{"compound": "wurtzite AlP", "method": "vdW-DF-C09", "elastic tensor component C33 [GPa]": 170.8, "elastic tensor component C44 [GPa]": 34.16, "Poisson's ratio (Hill)": 0.280, "Vickers hardness predicted by an empirical model [GPa]": 6.435, "longitudinal sound velocity vl (polycrystalline) [km s⁻¹]": 7.787, "isotropic aggregate VS [km s⁻¹]": 4.305, "observed": "AlP (F-43m): microindentation hardness = 5.5 GPa"}
{"compound": "w-BN", "space_group": "P6_3mc", "method": "GGA-PBE", "elastic tensor component C33 [GPa]": 1014, "elastic tensor component C44 [GPa]": 330.6, "Poisson's ratio (Hill)": 0.118, "Vickers hardness predicted by an empirical model [GPa]": 57.86, "longitudinal sound velocity vl (polycrystalline) [km s⁻¹]": 16.01, "isotropic aggregate VS [km s⁻¹]": 10.54, "observed": "Knoop hardness = 33.3 GPa (Knoop microhardness), longitudinal speed of sound = 16000 m/s (wurtzite, orientational average, inelastic X-ray scattering), transverse speed of sound = 11450 m/s (wurtzite, orientational average, inelastic X-ray scattering); BN (F-43m): Poisson's ratio = 0.12 (single crystal, dense-aggregate value from single-crystal elastic constants)"}
{"compound": "rhombohedral ordered GaTe0.5Se0.5", "space_group": "R3m", "method": "PBE+D3(BJ)", "elastic tensor component C33 [GPa]": 34.00, "elastic tensor component C44 [GPa]": 10.07, "Poisson's ratio (Hill)": 0.247}
{"compound": "alpha-SnO", "method": "r2SCAN+rVV10", "elastic tensor component C33 [GPa]": 41.67, "elastic tensor component C44 [GPa]": 33.04, "Poisson's ratio (Hill)": 0.228}
{"compound": "rhombohedral ScLaBiAlO6", "space_group": "R3", "method": "GGA-PBE", "elastic tensor component C33 [GPa]": 165.7, "elastic tensor component C44 [GPa]": 43.90, "Poisson's ratio (Hill)": 0.352, "longitudinal sound velocity vl (polycrystalline) [km s⁻¹]": 5.676, "isotropic aggregate VS [km s⁻¹]": 2.713, "Debye temperature ΘD from the average sound velocity [K]": 380.8}
{"compound": "Li2SiWO6", "space_group": "P4/m", "method": "GGA-PBEsol", "elastic tensor component C33 [GPa]": 487.7, "elastic tensor component C44 [GPa]": 114.3}
{"compound": "hexagonal La2O3", "space_group": "P-3m1", "method": "GGA-PBE", "elastic tensor component C33 [GPa]": 129.5, "elastic tensor component C44 [GPa]": 56.31}
{"compound": "hexagonal Li2Pt", "space_group": "P6/mmm", "method": "GGA-PBEsol", "elastic tensor component C33 [GPa]": 263.3, "elastic tensor component C44 [GPa]": 19.10, "Poisson's ratio (Hill)": 0.305, "longitudinal sound velocity vl (polycrystalline) [km s⁻¹]": 3.655, "isotropic aggregate VS [km s⁻¹]": 1.935, "Debye temperature ΘD from the average sound velocity [K]": 272.5}
{"compound": "trigonal Ge5Si", "space_group": "P-3m1", "method": "r²SCAN", "elastic tensor component C33 [GPa]": 171.5, "elastic tensor component C44 [GPa]": 52.88, "Poisson's ratio (Hill)": 0.194, "Vickers hardness predicted by an empirical model [GPa]": 8.847, "longitudinal sound velocity vl (polycrystalline) [km s⁻¹]": 5.636, "isotropic aggregate VS [km s⁻¹]": 3.473}
{"compound": "trigonal Be2BiI", "space_group": "P3m1", "method": "r2SCAN+D3(BJ)", "elastic tensor component C33 [GPa]": 26.67, "elastic tensor component C44 [GPa]": 6.38, "Poisson's ratio (Hill)": 0.304}
{"compound": "hexagonal MoSSe", "space_group": "P-6m2", "method": "r2SCAN+D3(BJ)-ATM", "elastic tensor component C33 [GPa]": 43.80, "elastic tensor component C44 [GPa]": 14.18, "Poisson's ratio (Hill)": 0.218}
{"compound": "cristobalite-type BPO4", "system": "in the BAsO4 lattice", "method": "GGA-PBEsol", "elastic tensor component C33 [GPa]": 149.9, "elastic tensor component C44 [GPa]": 58.11, "Poisson's ratio (Hill)": 0.041, "longitudinal sound velocity vl (polycrystalline) [km s⁻¹]": 6.997, "isotropic aggregate VS [km s⁻¹]": 4.841, "Debye temperature ΘD from the average sound velocity [K]": 692.4}
{"compound": "trigonal Zn3S2Te", "space_group": "P3m1", "method": "GGA-PBEsol", "elastic tensor component C33 [GPa]": 124.2, "elastic tensor component C44 [GPa]": 24.91, "Poisson's ratio (Hill)": 0.304, "longitudinal sound velocity vl (polycrystalline) [km s⁻¹]": 4.649, "isotropic aggregate VS [km s⁻¹]": 2.465, "Debye temperature ΘD from the average sound velocity [K]": 292.8}
{"compound": "rhombohedral Al2O3", "space_group": "R-3", "method": "GGA-PBEsol", "elastic tensor component C33 [GPa]": 338.6, "elastic tensor component C44 [GPa]": 94.99, "Poisson's ratio (Hill)": 0.228, "longitudinal sound velocity vl (polycrystalline) [km s⁻¹]": 9.941, "isotropic aggregate VS [km s⁻¹]": 5.898, "Debye temperature ΘD from the average sound velocity [K]": 935.0, "observed": "Al2O3 (phase not stated): Poisson's ratio = 0.22 (ceramic, 99% Al2O3), longitudinal speed of sound = 11.1 km/s, Debye temperature = 1032 K (298 K); Al2O3 (α-corundum structure, R-3c): transverse speed of sound = 6.37 km/s (polycrystal, bulk density 3.972 g/cm3)"}
{"compound": "tetragonal WMoAgAl5", "space_group": "P4/mmm", "method": "LDA", "elastic tensor component C33 [GPa]": 298.6, "elastic tensor component C44 [GPa]": 95.10, "Poisson's ratio (Hill)": 0.252, "longitudinal sound velocity vl (polycrystalline) [km s⁻¹]": 6.308, "isotropic aggregate VS [km s⁻¹]": 3.635, "Debye temperature ΘD from the average sound velocity [K]": 487.8}
{"compound": "HfGeO4", "space_group": "I-4m2", "method": "WC", "elastic tensor component C33 [GPa]": 234.5, "elastic tensor component C44 [GPa]": 37.98, "Poisson's ratio (Hill)": 0.361, "longitudinal sound velocity vl (polycrystalline) [km s⁻¹]": 5.959, "isotropic aggregate VS [km s⁻¹]": 2.777, "Debye temperature ΘD from the average sound velocity [K]": 401.0}